Simulation summary

TM predicts that Cd_Sc (site 2 of 2) in Y₂Sc₄InN₇ (space group R-3m) (1/12 substitution) has a calculated widest band gap in the vicinity of the Fermi level of 0.818 eV and a calculated energy gap between occupied and unoccupied states of 0.000 eV. HSE06 hybrid DFT predicts that Se_Cl in Ag₂ZnCl₄ (space group I-4) (12.5% Se doping) (remark: doubtful: the cells may differ in a second way, such as a distortion that only some of them made, so their differences needn't come from the stated change) has a calculated widest band gap in the vicinity of the Fermi level of 1.630 eV, a calculated energy gap between occupied and unoccupied states of 1.384 eV and a largest atomic spin magnetic moment of 0.530 μB. r2SCAN meta-GGA gives As substituting for S in CsYbS2 (space group R-3m) (1 in 14) (remark: 4f levels left out; 4f moments left out) a calculated widest band gap in the vicinity of the Fermi level of 1.211 eV and a calculated energy gap between occupied and unoccupied states of 0.347 eV. HSE06 hybrid DFT gives In_Ge in chalcopyrite magnesium germanium phosphide (1/10 substitution) a calculated widest band gap in the vicinity of the Fermi level of 2.122 eV and a calculated energy gap between occupied and unoccupied states of 0.000 eV. In experiments on undoped MgGeP2 (sphalerite, F-43m), the band gap is 2.0 eV. HSE06 hybrid DFT predicts that Vac_V× in KAg₂VO₄ (space group I-42m) (32-atom simulation cell) has a calculated widest band gap in the vicinity of the Fermi level of 0.625 eV, a calculated energy gap between occupied and unoccupied states of 0.173 eV, a total spin moment m_s of the cell of 5 μB and a largest atomic spin magnetic moment of 0.880 μB. r2SCAN0 gives Rb₄MnBr₆ (space group R-3c) a calculated widest band gap in the vicinity of the Fermi level of 5.561 eV, a calculated energy gap between occupied and unoccupied states of 5.561 eV and a largest atomic spin magnetic moment of 4.723 μB. HSE06+D3(BJ) gives Fᵢ× in La₂H₂Cl₃I (space group P3m1) (32-atom simulation cell) (remark: doubtful: a hybrid seldom loses a moment, so this one has probably kept a false state from its start) a calculated widest band gap in the vicinity of the Fermi level of 4.295 eV, a calculated energy gap between occupied and unoccupied states of 0.000 eV, a total spin moment m_s of the cell of 0.000 μB and a largest atomic spin magnetic moment of 0.000 μB. r2SCAN meta-GGA predicts that W_Ti in antiferrodistortive STO (1/8 substitution) (remark: doubtful) has a calculated widest band gap in the vicinity of the Fermi level of 2.234 eV. When undoped SrTiO3 (perovskite, I4/mcm) is measured, the band gap is 3.26 eV (single crystal, 3 K, optical absorption). vdW-DF2 predicts that Cs₂TiP₂ (space group Ibam) has a calculated widest band gap in the vicinity of the Fermi level of 0.445 eV and a calculated energy gap between occupied and unoccupied states of 0.445 eV. HSE06 hybrid DFT predicts that InGa4N5 (space group Imm2) has a calculated widest band gap in the vicinity of the Fermi level of 2.182 eV and a calculated energy gap between occupied and unoccupied states of 2.182 eV. In the lab, InGa4N5 (alloy, P63mc) shows a band gap of 2.66 eV (film, 45 nm, band-edge photoluminescence peak). HSE06 hybrid DFT predicts that Cl substituting for S in HgZn3S4 (space group P-43m) (6.25% Cl) has a calculated widest band gap in the vicinity of the Fermi level of 2.231 eV and a calculated energy gap between occupied and unoccupied states of 0.000 eV. DD-r2SCANH predicts that Si_C in ordered Hg₀.₅Zn₀.₅C₂N₂Se₂ (space group I-4) (1/8 substitution) has a calculated widest band gap in the vicinity of the Fermi level of 3.930 eV and a calculated energy gap between occupied and unoccupied states of 3.930 eV. HSE06 hybrid DFT gives K_Li in ilmenite-type lithium niobate (space group R-3) (1/8 substitution) a calculated widest band gap in the vicinity of the Fermi level of 5.500 eV and a calculated energy gap between occupied and unoccupied states of 5.500 eV. Experiment gives undoped LiNbO3 (R3c) an optical gap of 3.81 eV (optical absorption). WC predicts that Ge substituting for Ga in BiGaTeO6 (space group P312) (1 in 6) has a calculated widest band gap in the vicinity of the Fermi level of 2.034 eV and a calculated energy gap between occupied and unoccupied states of 0.000 eV. Experimentally, undoped BiGaTeO6 (P312) has a band gap of 3.49 eV (298 K, UV-vis diffuse reflectance). DD-PBE0 predicts that CdAt2 (space group C2/m) has a calculated widest band gap in the vicinity of the Fermi level of 2.118 eV and a calculated energy gap between occupied and unoccupied states of 2.118 eV. r2SCAN meta-GGA gives Pt_Pd in Cs₂PdS₂ (space group Cmc2₁) (25% Pt doping) a calculated widest band gap in the vicinity of the Fermi level of 1.144 eV and a calculated energy gap between occupied and unoccupied states of 1.144 eV.